Computed values

WC run on Zr6PtPd [Pm-3] finished: mean density of states in a window of roughly ±0.2 eV centred on EF = 1.207 states/eV per atom
MVS run on full-Heusler Co₂FeAl, -3.6% uniaxial strain along [001] finished: mean density of states in a window of roughly ±0.2 eV centred on EF = 0.480 states/eV per atom, ⟨vF⟩ = 4.491 10⁵ m/s, degree of spin polarisation around EF = -30.83 %, maximum atom-resolved spin moment = 2.969 μB; vs lab value: CoFe0.5Al0.5 (Pm-3m): ordered moment 2.68 μB (film, 10 nm, for Fe, 300 K, XMCD sum rules)
r²SCAN+SOC run on SrIr₂B₂N [I4/mmm, no. 139], at 5 GPa finished: mean density of states in a window of roughly ±0.2 eV centred on EF = 0.335 states/eV per atom
HSE06 run on C54 TiSi2 [Fddd] finished: mean density of states in a window of roughly ±0.2 eV centred on EF = 0.298 states/eV per atom